Simulation summary

## V2FeBe3 [P63/mmc, #194]
r2SCAN meta-GGA results
largest atomic moment: 2.05 μB
magnetisation: 0.00 T
size of the spin polarisation at Fermi level: 0.0 %
lead of parallel spins over the best other order: -30 meV per magnetic atom

## LiRhBe8 [P-6m2, #187]
DFT (PBE) results
volume: 9 Å³ per atom

## Ba3Zr2Os2O12 [Pn-3m, #224]
HSE06 hybrid DFT results
theoretical least direct gap: 1.36 eV
density: 7.29 g/cm³

## Cs2Cu2TiSe4 [P42/mcm]
HSEsol results
theoretical least direct gap: 2.69 eV
density: 5.22 g/cm³
energy above competing phases: -59 meV/atom

## ZrSb2 [Pnma]
r2SCAN meta-GGA results
volume: 24 Å³ per atom
experiment: ZrSb2 (Pnnm): volume 24.13 Å³/atom (diffraction)

## Mg3TeO6 [R3]
r2SCAN meta-GGA results
net magnetic moment: 0.0 μB per atom

## TlPaWO6 [Ima2, #46], temperature: 1200
PET-MAD corrected by r2SCAN, by heating in classical dynamics results
temperature of its mean structure's first change of symmetry in dynamics under a potential corrected by DFT: 262 K

## HfW2O6 [P42/mnm, #136]
r2SCAN meta-GGA results
net magnetic moment: 0.0 μB per atom

## Sn2Ge5Te2I10 [P-3m1, #164]
HSE06 hybrid DFT results
theoretical band gap: 0.7 eV

## NiO [P63/mmc, #194]
r2SCAN+U results
density: 6.74 g/cm³
energy above competing phases: 41 meV/atom
experiment: NiO (halite, Fm-3m): density 6.85 g/cm³ (calculated from molar volume)

## Na2GeTeO6 [R3]
r2SCAN+rVV10 results
density: 4.81 g/cm³
energy above competing phases: -45 meV/atom
cohesive energy: 4.33 eV/atom

## Mo3TeSe3 [R-3]
r2SCAN+rVV10 results
net magnetic moment: 0.0 μB per atom

## K3CeF6 [P21/c, #14]
r2SCAN+U results
density: 3.15 g/cm³
energy above competing phases: 43 meV/atom

## AgInI4 [C2]
DFT (PBE) results
theoretical least direct gap: 2.24 eV

## Co2O(PO4) [I41/amd, #141]
DFT (PBE) results
theoretical band gap: 0.0 eV

## Na2FeO4 [Cmcm, #63]
r2SCAN meta-GGA results
net magnetic moment: 0.0 μB per atom

## Eu(OH)Br2 [Pmmn, #59]
r2SCAN meta-GGA results
density: 5.02 g/cm³
energy above competing phases: 31 meV/atom
cohesive energy: 3.85 eV/atom
states at Fermi level: 0.12 per eV per atom

## K2MgCl4 [I4/mmm]
DD-r2SCANH results
excess of the least direct gap over the band gap by DD-r2SCANH: 0.26 eV

## SrMoO3 [Pm-3m, #221]
DFT (PBEsol) results
formation energy: -2.5 eV per atom

## YCr6Ge6 [P6/mmm, #191]
DFT (PBE) results
formation energy: -0.2 eV per atom

## SrSnS3 [Pnma, #62]
r2SCAN+rVV10 results
density: 4.45 g/cm³
energy above competing phases: -23 meV/atom
cohesive energy: 4.27 eV/atom

## TlRuBrF5 [P21/m, #11]
r2SCAN+rVV10 results
largest atomic moment: 1.42 μB
magnetisation: 0.00 T
lead of parallel spins over the best other order: -67 meV per magnetic atom

## BI3 [P63/m, #176]
r2SCAN+rVV10 results
volume: 38 Å³ per atom
experiment: volume 38.48 Å³/atom (diffraction)

## Gd2Ni2In [Cmmm, #65]
r2SCAN meta-GGA results
bulk modulus: 81 GPa

## HgBr2 [C2/m, #12]
r2SCAN+rVV10 results
volume: 32 Å³ per atom
experiment: HgBr2 (Cmc21): volume 32.73 Å³/atom (diffraction)

## LiCaAlF6 [P-31c, #163]
DFT (PBE) results
density: 2.87 g/cm³
energy above competing phases: -19 meV/atom
cohesive energy: 5.11 eV/atom
experiment: density 2.99 g/cm³ (trigonal, 300 K)

## double perovskite Ba2MnMoO6 [Fm-3m, #225]
r2SCAN meta-GGA results
density: 6.32 g/cm³
cohesive energy: 5.68 eV/atom

## LiTlSn [F-43m]
r2SCAN meta-GGA results
volume: 27 Å³ per atom

## CsNbBr3 [P63/mmc, #194]
r2SCAN meta-GGA results
largest atomic moment: 1.71 μB
magnetisation: 0.00 T
lead of parallel spins over the best other order: -182 meV per magnetic atom

## SrRu2O6 [P-31m, #162]
r2SCAN linear response, Monte Carlo results
Néel temperature by linear response: 353 K
experiment: Néel temperature 560 K

## ThPt3B [P4mm, #99]
DFT (PBE) results
density: 16.30 g/cm³
energy above competing phases: -41 meV/atom
cohesive energy: 6.76 eV/atom
states at Fermi level: 0.55 per eV per atom

## CaYNiSi2 [Cmcm, #63]
r2SCAN meta-GGA results
net magnetic moment: 0.0 μB per atom